DFT results

Q: What does PBEsol+D3(BJ) give for a 2D sheet of 2H-SnS2 (1-layer-thick film)?
A: The harmonic average of the effective mass of holes over crystal directions is 0.463 m₀.

Task: estimate the r2SCAN result for the (11-20) surface of trigonal SnSi3 (tin silicide) in P3m1 (4.0 Å layer with hydrogen surface passivation).
Answer: surface energy γ relative to the bulk crystal and gas-phase H2 0.141 J m⁻²

Task: estimate the PBEsol result for the V_N (q = 0) defect (site 2 of 2) in a sheet of Ti2N2FBr (supercell of 24 atoms) (remark: doubtful).
Answer: net spin magnetic moment per cell 0.333 μB and max. atomic spin moment ms 0.047 μB

Q: What does RPBE give for the Sb_Pb defect in orthorhombic PbCl2 (25% Sb substitution) (remark: doubtful)?
A: The net spin magnetic moment per cell is 0.199 μB and the max. atomic spin moment ms is 0.077 μB.

Q: What does PBEsol give for the (110) surface of beta-HgS in F-43m (8.3 Å film)?
A: The E_surf is 0.2 J m⁻².

Task: estimate the r2SCAN result for the V_Se (q = 0) defect in sederholmite (NiSe) (supercell of 32 atoms).
Answer: DOS within ~0.4 eV of EF 0.704 states/eV per atom

Task: estimate the PBEsol result for the O_N defect (3-fold site) in hexagonal Sr6GaN5 (strontium gallium nitride) in P6_3/mcm (1-in-10 replacement).
Answer: calculated largest energy gap near the Fermi level 0.526 eV and calculated ε(lowest unoccupied) − ε(highest occupied) 0.000 eV

Task: estimate the LDA result for the V_Ba (q = 0) defect in cubic BaAl2 intermetallic in Fd-3m (supercell of 24 atoms).
Answer: DOS within ~0.4 eV of EF 0.551 states/eV per atom

Q: What does HSE06@PBE give for a (001)-oriented tetragonal BaO2 surface (slab thickness = 10.4 Å)?
A: The E_vac − E_CBM is 1.6 eV.

Task: estimate the HSE06 result for a 2D sheet of graphite (C) in P6_3/mmc (number of layers: 5) (remark: doubtful).
Answer: work function 4.4 eV
Experimentally, C (graphene, P63/mmc) has a work function of 4.5 eV (monolayer, UPS).

Task: estimate the PBEsol result for rhombohedral Mo3Ru3Co intermetallic in R3m.
Answer: E_form 0.2 eV/atom

Q: What does LDA give for a thin (0001)-oriented layer of Rh3Si2 (rhodium silicide) (~10 Å thick, outermost Rh replaced by Ni)?
A: The DOS within ~0.2 eV of EF is 0.267 states/eV per atom.

Q: What does PBE give for a (100)-oriented tetragonal SnSiO4 surface in P-42_1m (slab thickness = 11.3 Å)?
A: The E_surf is 0.7 J m⁻².

Task: estimate the optB88-vdW result for monoclinic Sc2InGaAl2N6 in C2.
Answer: effective mass of electrons 0.57 m₀

Q: What does PET-OMat-S (machine-learned potential) give for the (001) surface of orthorhombic PbSn intermetallic in Pmma (slab thickness = 13.4 Å)?
A: The E_surf is 0.5 J m⁻².

Q: What does PBE give for the (100) surface of TiSi in Cmmm (7.3 Å film)?
A: The work function is 3.9 eV.

Task: estimate the LDA result for a 2D sheet of CdSbSe3.
Answer: ionization potential (IP) 5.7 eV

Task: estimate the r2SCAN+rVV10 result for the (101) surface of tetragonal SrNi2Ge2 (strontium nickel germanide) in I4/mmm (slab thickness = 3.8 Å).
Answer: DOS within ~0.2 eV of EF 0.352 states/eV per atom

Task: estimate the HSEsol result for In2ScGaAl4O12 in P1 (remark: doubtful: it includes the strain energy of another functional's geometry).
Answer: InGaAl2O6–InScAl2O6 mixing energy (Cm endmembers as reference) 3.841 meV atom⁻¹

Q: What does vdW-DF-cx give for cubic Co3S4 (cobalt sulfide) in Fd-3m?
A: The DOS within ~0.4 eV of EF is 0.652 states/eV per atom.

Q: What does PBE+D3(BJ) give for the Ta_Sn (q = 0) defect in monoclinic TaSnS4 (tantalum tin sulfide) in P2/m (supercell of 24 atoms)?
A: The DOS within ~0.4 eV of EF is 0.305 states/eV per atom.

Q: What does PBEsol give for tetragonal SrCaPbTiO6 in I-4?
A: The V/N is 13 A^3/atom.

Q: What does vdW-DF give for a (11-20)-oriented 3R-CaSi2 surface (slab thickness = 5.7 Å)?
A: The work function is 3.5 eV.

Q: What does r2SCAN give for a (001)-oriented monoclinic Re2SiGe surface in P2_1 (slab thickness = 9.7 Å)?
A: The calculated Eg is 0.0 eV.

Q: What does revPBE give for a (11-20)-oriented rhombohedral Si2CGe surface in R3m (slab thickness = 3.5 Å)?
A: The ionization potential (IP) is 4.9 eV.

Q: What does LDA give for the (11-20) surface of rhombohedral YTaC2 (yttrium tantalum carbide) in R-3m (slab thickness = 9.7 Å)?
A: The E_surf is 2.8 J m⁻².

Q: What does LDA give for a (11-20)-oriented rhombohedral SnSiGe2 surface in R3m (8.4 Å layer with hydrogen surface passivation) (remark: doubtful: it includes the strain energy of another functional's geometry)?
A: The surface energy γ relative to the bulk crystal and gas-phase H2 is 0.204 J m⁻².

Q: What does PBEsol give for a vanadium-for-Cd substitution in trigonal CdHgSTe in P3m1 (25% V-doped, at a (0001) biaxial strain of +0.8% (ordered structure's axes)) (remark: doubtful: the moment doesn't fit the electron count, so bands are partly filled on this k-mesh)?
A: The calculated ε(lowest unoccupied) − ε(highest occupied) is 0.000 eV.

Q: What does PET-OMat-S (machine-learned potential) give for tetragonal YSc2InN4 (yttrium scandium indium nitride) in I-4m2?
A: The E_form is -1.3 eV/atom.

Q: What does LAK give for pyrochlore La2Zr2O7 (remark: doubtful: it includes the strain energy of another functional's geometry)?
A: The E_form is -3.9 eV/atom.
When it is measured, the formation enthalpy is -4102 kJ/mol (powder, 298 K, high-temperature oxide melt drop solution calorimetry).

Task: estimate the HSE06@PBE result for a 2D sheet of tetragonal LaBiO2I2 in P4mm (1-layer-thick film) (remark: doubtful).
Answer: ionization potential (IP) 7.0 eV

Q: What does PBEsol give for Fe2PdCo3Ni3 in P31m?
A: The crystal density is 9.450 g/cm^3, the average nearest-neighbour interatomic distance is 2.446 Å, the unit-cell edge length a is 4.356 Å, the unit-cell edge length c is 6.106 Å, the average bond length from Fe to its 12 closest atoms is 2.514 Å and the average bond length from Pd to its 12 closest atoms is 2.529 Å.